Computed values

[GW (G0W0@PBE)] monoclinic HfO2: calculated electronic band gap = 5.62 eV; vs measured: band gap = 5.7 eV (monoclinic)
[rSCAN] HfZr2Al (Fm-3m): calculated electronic band gap = 0.00 eV
[HSE06@PBE] MgSnO3 (C2/m): calculated electronic band gap = 3.42 eV; vs measured: MgSnO3 (phase not stated): optical gap = 3.38 eV (film, direct allowed, spray-deposited from 1:1 Mg:Sn solution, annealed at 500 C, Tauc plot)
[DFT-PBE] VSSe, freestanding sheet, +0.5% biaxial strain in its plane: calculated electronic band gap = 0.00 eV
[DFT-PBE] V6PN2 (P-31m), +4.5% shear strain between [11-20] and [1-100]: calculated electronic band gap = 0.00 eV
[DFT-PBEsol] BiSc2N3 (Immm): calculated electronic band gap = 0.46 eV
[HSE06@PBE] In2Ga6Se5S3 (P3m1), -2.25% biaxial strain in the (0001) plane, other dimensions held: calculated electronic band gap = 1.77 eV
[DFT-PBE] Ta4AlC3 (P63/mmc), +2.4% biaxial strain in the (0001) plane: calculated electronic band gap = 0.00 eV; vs measured: unstrained Ta4AlC3 (β, P63/mmc): band gap = 0 eV (metallic, no gap)
[DFT-PBE] Hf2TiMoN4 (P4mm), at 9 GPa: calculated electronic band gap = 0.00 eV
[HSEsol] monoclinic AlNbO4 (C2/m), -4.5% biaxial strain in the (001) plane: calculated electronic band gap = 5.20 eV
[GW (G0W0@LDA)] WMoSe4 (P-6m2), +1.6% biaxial strain in the (0001) plane: calculated electronic band gap = 1.20 eV; vs measured: Mo0.5W0.5Se2 (monolayer, P63/mmc): optical gap = 1.57 eV (monolayer, 300 K, photoluminescence)
[HSE06@PBE] ZrGeO4 (Cmmm): calculated electronic band gap = 3.07 eV
[HSE03] Sr2TiRuO6 (I4/m): calculated electronic band gap = 0.00 eV
[HSE06@PBE] ZrHfSiO6 (P2), at 0.5 GPa: calculated electronic band gap = 6.31 eV
[DFT-PBEsol] Sb2SeTe2, freestanding sheet: calculated electronic band gap = 0.59 eV
[PBE+D3(BJ)] In2Ga2SSe3 (P3m1), -1% biaxial strain in the (0001) plane: calculated electronic band gap = 0.63 eV
[DFT-PBEsol] fluorite-type ScH2 (Fm-3m), +3% biaxial strain in the (001) plane: calculated electronic band gap = 0.00 eV
[WC] Sn5Ge5Si6 (Cm), +2.25% biaxial strain in the (001) plane: calculated electronic band gap = 0.00 eV
[PBE0@PBE] cassiterite (SnO2), -3% uniaxial strain along [001]: calculated electronic band gap = 3.69 eV; vs measured: unstrained SnO2 (P42/mnm): band gap = 3.5 eV (approximate)
[DFT-HSE06] InGa3N4 (P3m1): calculated electronic band gap = 1.89 eV; vs measured: InGa3N4 (alloy, P63mc): band gap = 2.55 eV (film, 105 nm, 295 K, optical transmission)
[HSE06@PBE] Al2InN3 (Cmc21), +1.5% biaxial strain in the (001) plane: calculated electronic band gap = 3.10 eV
[DFT (LDA)] NbW2MoSi8 (P2/m), +1% biaxial strain in the (010) plane, other dimensions held: calculated electronic band gap = 0.00 eV
[DFT-HSE06] SbI3, freestanding sheet: calculated electronic band gap = 2.82 eV
[HSE06@PBE] Cd2ZnS2Se (Imm2), -0.8% biaxial strain in the (010) plane: calculated electronic band gap = 1.74 eV
[DFT-PBEsol] Mo3VSe4Te4 (Cm): calculated electronic band gap = 0.00 eV
[HSE06@PBE] GeSb2Te4, freestanding sheet (remark: doubtful: differences from other cells or methods may come from unequal k-meshes, smearings or other settings): calculated electronic band gap = 0.67 eV
[PBE+D3(BJ)] PbZnSSe (P4/mmm): calculated electronic band gap = 0.00 eV
[DFT-r2SCAN] InGa4P4Sb (R3m), -1% uniaxial strain along [0001] (remark: doubtful: so small a gap may close between the k-points): calculated electronic band gap = 0.06 eV
[DFT-PBEsol] In2AlP2Sb (Imm2): calculated electronic band gap = 0.25 eV
[DFT (LDA)] WMoS4, freestanding sheet: calculated electronic band gap = 1.85 eV
[PBE+D3] Al3InP4 (P-43m), +1% biaxial strain in the (001) plane, other dimensions held: calculated electronic band gap = 1.78 eV
[DFT-PBE] CuGaSSe (Pmm2) (remark: doubtful: the gap is so narrow that the bands may be crossed or inverted): calculated electronic band gap = 0.02 eV; vs measured: CuGaSSe (I-42d): band gap = 2.08 eV (experimental value quoted from Samanta)